DFT results

NbMoS3Se in P3m1 / GFN1-xTB (tight binding) (remark: doubtful: it relaxed to a cell whose proportions differ from the given one's by over 8%) / volume per atom: 17.3 Å^3/atom
GaAlAsSb in P3m1, on the lattice of GaAlPSb / PET-OMat-S (machine-learned potential) / C$_{44}$: 24.57 GPa / Poisson's ratio from the Hill-averaged bulk and shear moduli: 0.303 / aggregate compressional wave velocity V$_{P}$: 4.809 km/s / transverse acoustic velocity v$_{T}$ in polycrystalline form: 2.556 km/s / Debye temperature from elastic constants: 290.3 K
SrCaO2 in Pnma / PBE / hole eff. mass (directional harmonic avg.): 1.311 m_e
In$_{4}$AlSb$_{4}$As in Imm2 / PET-OMat-S (machine-learned potential) / Debye temperature from elastic constants: 206.1 K
MgZnW2O8 in P2, +3% biaxial strain in the (001) plane, other dimensions held / r2SCAN / CBM effective mass: 1.65 m_e
Ta$_{3}$Mo$_{3}$C$_{4}$ in P3m1 / PBE / cell length a: 3.116 Å / unit-cell edge length c: 29.38 Å / theoretical density: 11.81 g/cm3 / average nearest-neighbor distance: 2.161 Å
ordered W$_{0.5}$Mo$_{0.5}$ in P2$_{1}$/m / PBEsol / cell length a: 2.721 Å / lattice constant b: 4.454 Å / unit-cell edge length c: 5.210 Å / theoretical density: 14.95 g/cm3 / average nearest-neighbor distance: 2.717 Å / β (conventional cell): 100.0 deg
MnCoCr$_{4}$O$_{8}$ in F$\bar{4}$3m / PBE+U / net magnetic moment μ: 0.29 μ_B/atom
LiLaBi$_{2}$ in P4/nmm, +0.75% uniaxial strain along [110] / PBEsol / volume per atom: 27.3 Å^3/atom
CdS in F$\bar{4}$3m, on the lattice of CdSe / PET-OMat-S+D3(BJ) (machine-learned potential) / aggregate compressional wave velocity V$_{P}$: 3.598 km/s / transverse acoustic velocity v$_{T}$ in polycrystalline form: 2.070 km/s / Debye temperature from elastic constants: 223.6 K; vs observed: unstrained CdS (P63mc): longitudinal speed of sound 4.5 km/s (300 K), Debye temperature 219 K; unstrained CdS (hexagonal, point group 6mm, P63mc): transverse speed of sound 1800 m/s, or 1.8 km/s (single crystal, shear mode)
gamma-TiCu / PBEsol / volume per atom: 13.8 Å^3/atom; vs observed: volume 14.22 Å³/atom (diffraction)
Be$_{3}$CdO$_{4}$ in I$\bar{4}$2m / r2SCAN / CBM effective mass: 0.39 m_e
PbHfCSn in P3m1 / PBE / density of states N(E) averaged over approximately E$_{F}$ ± 0.4 eV: 0.390 states/eV per atom
ZnAuInO$_{4}$ in R3m / MACE-MPA-0 (machine-learned potential) / volume per atom: 13.6 Å^3/atom
GaAlP2 in Pmc21 / PBEsol / CBM effective mass: 0.31 m_e
BiTaS2Se2 in P3m1, at 1.5 GPa / PBE+D3(BJ) / cell length a: 3.464 Å / unit-cell edge length c: 12.45 Å / theoretical density: 7.854 g/cm3 / average nearest-neighbor distance: 2.652 Å / shortest Se nearest-neighbour distance: 2.620 Å / maximum first-shell bond length around selenium: 2.965 Å
Bi$_{3}$Sb$_{5}$ in Cm, Cm order with 42% unlike pairs / PBE+D3(BJ) / E − E(R3m ordering): 13.21 meV per atom
Ge2SnTiO6 in R3m / PBE / volume per atom: 13.4 Å^3/atom
ordered Ga$_{0.6}$Al$_{0.4}$P in R3m, on the lattice of Ga3Al2As5 / PBEsol / CBM effective mass: 0.09 m_e
Ru$_{3}$Cu in P$\bar{6}$m2 / PET-OMat-S (machine-learned potential) / bulk modulus K: 237 GPa
Ir$_{3}$Ni$_{3}$Cd$_{8}$ in C2/m / PBE / density of states N(E) averaged over approximately E$_{F}$ ± 0.4 eV: 0.760 states/eV per atom
WSn$_{3}$S$_{8}$ in R$\bar{3}$m / PBE / cell length a: 7.511 Å / unit-cell edge length c: 17.87 Å / theoretical density: 4.545 g/cm3 / average nearest-neighbor distance: 2.510 Å / shortest W nearest-neighbour distance: 2.422 Å / maximum first-shell bond length around tungsten: 2.422 Å
Sc$_{3}$TaO$_{7}$ in C222$_{1}$, +0.8% biaxial strain in the (010) plane / mBJ / CBM effective mass: 1.80 m_e
CuNiVF$_{6}$ in P4$_{2}$nm / PBE+U / volume per atom: 12.3 Å^3/atom
W in Im$\bar{3}$m / LDA / C$_{44}$: 152.2 GPa; vs observed: C44 151 GPa (bcc, single crystal, 298 K)
orthorhombic BaSrHf2O6 in Amm2, orthorhombic / PBE0 / calculated E$_{g}$ (direct): 6.291 eV
YIn3Al2N6 in Cm / PET-OMAD-S (machine-learned potential) / bulk modulus K: 146 GPa
MgGe$_{2}$SiO$_{5}$ in P3m1, at 0.5 GPa / rVV10 / cell length a: 3.009 Å / unit-cell edge length c: 15.20 Å / theoretical density: 3.869 g/cm3 / average nearest-neighbor distance: 1.936 Å / mean distance d$_{avg}$ of the 6 nearest atoms from the Si site: 1.927 Å
B2 FeRh in Pm-3m / r2SCAN / density of states N(E) averaged over approximately E$_{F}$ ± 0.2 eV: 0.781 states/eV per atom / mean Fermi speed: 3.226 10⁵ m/s / spin polarisation near the Fermi level: -80.99 % / arithmetic mean of the Voigt and Reuss shear moduli: 83.71 GPa / Hill Young's modulus E$_{H}$: 222.5 GPa / C$_{11}$: 302.1 GPa; vs observed: Young's modulus 170 GPa (measured Young's modulus)
Ag$_{2}$TaNbO$_{6}$ in R3, -1% biaxial strain in the (11-20) plane / PBE / volume per atom: 12.4 Å^3/atom
Al$_{4}$PAsSb$_{2}$ in I$\bar{4}$ / MACE-MPA-0 (machine-learned potential) / C$_{44}$: 43.51 GPa / Poisson's ratio from the Hill-averaged bulk and shear moduli: 0.290 / empirical Vickers hardness estimate: 4.876 GPa / aggregate compressional wave velocity V$_{P}$: 5.404 km/s / transverse acoustic velocity v$_{T}$ in polycrystalline form: 2.939 km/s / Debye temperature from elastic constants: 332.1 K
B$_{2}$NP in P3m1 / MACE-MPA-0 (machine-learned potential) / lowest optical phonon frequency at Γ (imaginary shown as negative): 270.1 cm⁻¹